Computed values

Measurements on Rb2ThF6 (P-62m) find a volume of 17.29 Å³/atom (diffraction). At the r2SCAN meta-GGA level, Rb2ThF6 (P-62m) shows a volume of 17 Å³/atom.
Experimentally, AlH3 (Pnnm) has a volume of 9.52 Å³/atom (293 K, diffraction). At the r2SCAN meta-GGA level, aluminum hydride (AlH3) (R-3c, No. 167) shows a volume of 8 Å³/atom.
At the r2SCAN meta-GGA level, magnesium titanium cobalt carbide (MgTiCo6C2) (P4/mmm, No. 123) (uniaxial strain ∥ [100]: -2%) shows a volume of 10 Å³/atom.
At the MACE-MPA-0 (machine-learned potential) level, hafnium titanium niobium silicide (HfTi2NbSi4) (Pmmm, No. 47) (under biaxial strain of +2.4% in the (001) plane) shows a volume of 16 Å³/atom.
At the DFT-LDA level, LiZr2NiIn (Cmmm) (+1% biaxial strain in the (001) plane) shows a volume of 17 Å³/atom.
According to GGA-PBE, CoNiSi2As2 (R3m, No. 160) has a volume of 15 Å³/atom.
At the PBE+D3(BJ) level, Nb2Mo2SSe7 (P3m1) (+1.6% uniaxial strain along [1-100]) shows a volume of 20 Å³/atom.
At the PET-OMAD-S (machine-learned potential) level, hafnium zirconium titanium oxide (Hf2ZrTiO8) (Pmm2, No. 25) shows a volume of 13 Å³/atom.
At the GGA-PBE level, calcium tin fluoride (CaSnF6) (R-3, No. 148) shows a volume of 19 Å³/atom.
In the lab, Cu2ZnSnSe4 (I-42m) at ambient pressure shows a volume of 22.93 Å³/atom (diffraction). At the GGA-PBEsol level, Cu2ZnSnSe4 (I-42m) (at 8 GPa) shows a volume of 21 Å³/atom.
At the MACE-MPA-0 (machine-learned potential) level, lithium indium oxide (LiInO2) (P63/mmc, No. 194) shows a volume of 14 Å³/atom.
When WN (P-6m2) is measured, the volume is 10.23 Å³/atom (diffraction). According to r2SCAN+SOC, tungsten nitride (WN) (P63mc, No. 186) has a volume of 12 Å³/atom.